DFT results

Fe3PdNi12 (P4/mmm); DFT-PBEsol; net magnetization: 1.01 μB/atom
MnFe5Co2 (Pmmm, no. 47), with the lattice vectors of MnFe5Pd2; vdW-DF2; net magnetization: 2.46 μB/atom
TbMn4Au (F-43m); hybrid DFT (HSE06) (remark: not the ground state); net magnetization: 3.43 μB/atom
Ti3MoRu3Co (P4mm, no. 99), (100)-plane biaxial strain: +3%; HSEsol; net magnetization: 0.30 μB/atom
BaCo2Ge (P63/mmc, no. 194), 6 GPa; DFT (r2SCAN) (remark: doubtful); net magnetization: 0.81 μB/atom
Sc2Ni9Ga (P4/mmm, no. 123), (001)-plane biaxial strain: -2.4%; hybrid DFT (HSE06) (remark: doubtful: the cells may be in different spin or electronic states, so their differences needn't come from the stated change); net magnetization: 0.23 μB/atom
FeCo2Ni2 (R3m, no. 160), (0001)-plane biaxial strain: +0.75%; DFT-PBEsol; net magnetization: 1.40 μB/atom
CrRhGa (P3m1, no. 156); DFT (LDA) (remark: doubtful); net magnetization: 0.09 μB/atom
Ba2FeTaO6 (P4/mmm, no. 123), (001)-plane biaxial strain: +1.6%; hybrid DFT (HSE06) (remark: not the ground state); net magnetization: 0.50 μB/atom
ErPS4 (I41/amd, no. 141); DFT-PBEsol; net magnetization: 0.49 μB/atom
cubic perovskite TlMnF3; DFT-PBEsol; net magnetization: 0.00 μB/atom
Sr2CoIn2O6 (C2/m, no. 12); PBEsol+SOC; net magnetization: 0.28 μB/atom
Cs2MnCl5Br (I4mm, no. 107), 120° spin-spiral state; BLYP; net magnetization: 0.00 μB/atom
Li6NiOF6 (I4/mmm, no. 139); DFT (r2SCAN); net magnetization: 0.00 μB/atom
PdCrO4 (Cmmm, no. 65), up-up-down spin configuration; DFT-PBEsol; net magnetization: 0.08 μB/atom
Co3Ir (Immm); DFT-PBEsol; net magnetization: 1.42 μB/atom
NiRuF6 (P312, no. 149), under uniaxial strain of -2% in the [1-100] direction; DFT (r2SCAN); net magnetization: 0.50 μB/atom
MnFe4Ni3 (Pmm2, no. 25); AM05 (remark: doubtful); net magnetization: 0.99 μB/atom
Hg2Mn6S7Se (P3m1); DFT-PBEsol (remark: not the ground state); net magnetization: 1.86 μB/atom
TiTaFeCo (F-43m, no. 216), (001)-plane biaxial strain: -2%; DFT-PBEsol; net magnetization: 0.39 μB/atom
CaCuFeGe2 (I-4m2), -1.2% biaxial strain in the (001) plane; optB88-vdW (remark: not the ground state); net magnetization: 0.37 μB/atom
CrNiCo4Al2 (R-3m, no. 166); HSE12; net magnetization: 1.18 μB/atom
SrMnSO6 (P312, no. 149); DFT (r2SCAN); net magnetization: 0.33 μB/atom
Ir4Ni5Pt (Amm2, no. 38); SOGGA11; net magnetization: 0.00 μB/atom
Mn2FePtPd2 (P4mm, no. 99); LDA+SOC (remark: not the ground state); net magnetization: 1.91 μB/atom
V3S2Se4 (P3m1, no. 156), with the lattice vectors of Mo3S2Se4; DFT (r2SCAN); net magnetization: 0.32 μB/atom
Ag2FeCuP2O8 (P-4), +3% uniaxial strain along [001], other dimensions held; optPBE-vdW; net magnetization: 0.31 μB/atom
Fe2Se3 (R-3, no. 148); DFT (r2SCAN) (remark: doubtful); net magnetization: 0.61 μB/atom
Mn7Pd9 (I4/mmm, no. 139); hybrid DFT (HSE06); net magnetization: 0.29 μB/atom
Mn2CoIn (F-43m, no. 216); DFT (LDA) (remark: doubtful); net magnetization: 0.50 μB/atom [experiment: saturation moment per atom 0.475 μB (polycrystal, 5 K, SQUID)]
Cs2NaMnClF5 (I4mm, no. 107); optB88-vdW; net magnetization: 0.40 μB/atom
Li5IrO4 (C2/m); DFT (r2SCAN); net magnetization: 0.20 μB/atom